Computed values

Formula & Symmetry & System & Method & Remark & Vacuum work function [eV] & observed \\
\hline
(110)-oriented fcc Ti surface & - & 10.0 Å slab & rev-vdW-DF2 & - & 3.40 & Ti (P63/mmc): work function 4.1 eV (approximate value, photoelectric threshold) \\
(010)-oriented Si$_2$C surface & C222$_1$, orthorhombic & 3.7 Å slab & PBE & doubtful & 4.52 & - \\
(10-10)-oriented Fe2P-type Pt$_2$Ge surface & - & 17.8 Å slab & r2SCAN & - & 5.11 & - \\
(100)-oriented TiVGe$_2$ surface & Immm, orthorhombic & 7.1 Å slab & PBEsol & - & 4.13 & - \\
(110)-oriented α′-FeCo surface & - & 11.9 Å slab & PBEsol & - & 5.02 & - \\
TaNbP2 & Imm2 & (100) surface, 10.0 Å film & PBEsol & - & 4.69 & - \\
NiAs-type CrTe & P63/mmc & (10-10) surface, 3.6 Å film & PBEsol & - & 4.57 & - \\
MoP & P63/mmc & (10-10) surface, 14.0 Å film & PBE & - & 4.77 & - \\
PdTeSe & P3m1 & (11-20) surface, 9.8 Å film & PBEsol & - & 4.63 & - \\
(110)-oriented B2 TiRu surface & - & 6.5 Å slab & PBE & - & 4.57 & - \\
(111)-oriented face-centered cubic Au surface & - & 4.7 Å slab & PBE & - & 5.55 & work function 5.31 eV ((111) face) \\
(010)-oriented Nb$_2$SC surface & Imm2, orthorhombic & 7.9 Å slab & BLYP & - & 3.76 & - \\